1. In in I4/mmm: PBEsol atomic volume 25.5 A^3/atom; vs lab value: volume 25.49 Å³/atom (diffraction)
2. MoIr in P-6m2: PW91 density of states within about 0.2 eV of the Fermi energy 0.807 states/eV per atom, average Fermi velocity 5.643 10⁵ m/s